First-principles data

Cu2ZnSnS4 (Pmn21), -2.4% biaxial strain in the (010) plane by r²SCAN → strain energy per atom 10.03 meV per atom, average in-plane normal stress (+ tensile, − compressive) -3.309 GPa
C₄H₅N₃O₂ (P1, No. 1) by rVV10 → atomic volume 9.3 Å3/atom; vs observed: volume 9.69 Å³/atom (105 K, diffraction)
CmPt₂ (Fd3̄m, No. 227), under 3 GPa pressure by GGA-PBEsol (remark: doubtful) → spin polarization P close to the Fermi level -7.54 %
C₈H₆N₂O₂S₄ (P1̄, No. 2), under 3 GPa pressure by rVV10 → electron effective mass m* 0.64 m₀
WPd₃Cu₂ (P4/mmm, No. 123) by r²SCAN → lattice parameter a 2.774 Å, length of lattice vector c 10.80 Å, D_calc 12.60 g/cm³, mean distance to the closest neighbouring atom 2.638 Å, minimum first-shell distance around Pd 2.595 Å, longest center-to-vertex distance in the Pd coordination polyhedron 2.774 Å
Mg₂Pb₂SbPAs₂ (P1, No. 1) by HSE → calculated bandgap energy 0.38 eV
Ni2Se3 (R-3m) by r2SCAN+rVV10 → atomic volume 17.4 Å3/atom
Au₇In₂Ga₂ (C2/m, No. 12), -1.5% equibiaxial strain in (001), other strain components zero by HSE → calculated bandgap energy 0.00 eV
Pt6Se (R-3m) by GFN1-xTB (tight binding) → lowest optical phonon frequency at Γ (imaginary shown as negative) -48.51 cm-1
Ti₃Ru₄ (I4/mmm, No. 139) by r²SCAN → E_f -0.30 eV per atom
beta-diplatinum silicide, shear strain of +6.75% between the [11̄00] and [0001] directions by PET-OMat-S (machine-learned potential) → strain energy per atom 15.69 meV per atom, tangential stress 4.856 GPa
C₁₁H₇N (P2₁, No. 4), under 1.5 GPa pressure by non-SCC DFTB+LJ (tight binding) → calculated bandgap energy 3.27 eV
Sr₆Ca₆SnSi₅ (P6̄, No. 174), (0001) in-plane biaxial strain of -0.75% by PET-MAD-S 1.6+D3(BJ) (machine-learned potential) → strain energy per atom 0.873 meV per atom, average in-plane normal stress (+ tensile, − compressive) -0.626 GPa
Pb4Zn2Se5Te (P-3m1) by LDA → atomic volume 24.6 Å3/atom
Cs₅AuO₂Te (P4/mmm, No. 123), uniaxial strain ∥ [001]: -0.75% by SCAN+rVV10 → threshold energy for strong absorption (10 per micrometer) 2.619 eV, reflectance at 589 nm 13.48 %, refractive index at a wavelength of 589 nm 2.160, extinction coefficient k at 589 nm 0.013, refractive index at a wavelength of 193 nm 1.455, extinction coefficient k at 193 nm 0.987
Ni₃Fe₂Co (Cm, No. 8) by GGA-PBEsol → atomic volume 10.7 Å3/atom
SbGaO₂Se (P4mm, No. 99), +1.5% equibiaxial strain in (001), other strain components zero by HSE → threshold energy for strong absorption (10 per micrometer) 2.942 eV, reflectance at 589 nm 24.44 %, refractive index at a wavelength of 589 nm 2.956, extinction coefficient k at 589 nm 0.000, refractive index at a wavelength of 193 nm 1.928, extinction coefficient k at 193 nm 1.834
V₂IrNi₂Si₄ (P3m1, No. 156), uniaxial strain ∥ [0001]: +1% by rMS-RPBEl → magnetic moment per atom 0.19 μ_B/atom
HfTaTi₂O₈ (C2/m, No. 12), (001) in-plane biaxial strain of +4.5% by MS-B86bl → density of states N(E) averaged over approximately EF ± 0.4 eV 0.196 states/eV per atom, spin polarization P close to the Fermi level 93.37 %, largest local spin magnetic moment μ_spin 0.447 μ_B
LaPt₂P (Cmmm, No. 65) by GGA-PBEsol → atomic volume 19.1 Å3/atom
SnTiO₃ (R3̄c, No. 167) by SevenNet-l3i5 (machine-learned potential) → E_f -2.19 eV per atom
Pb₄CdTe₅ (C2/m, No. 12) by MACE-MPA-0 (machine-learned potential) → lowest optical phonon frequency at Γ (imaginary shown as negative) 31.59 cm-1
SnMg₅Se₄Te₂ (P3m1, No. 156) by rSCAN → calculated Eg (direct) 1.672 eV
NiIn₅ (I4/mcm, No. 140), (001) in-plane biaxial strain of +1.5% by r²SCAN → density of states N(E) averaged over approximately EF ± 0.4 eV 0.322 states/eV per atom, strain energy per atom 2.153 meV per atom, average in-plane normal stress (+ tensile, − compressive) 1.167 GPa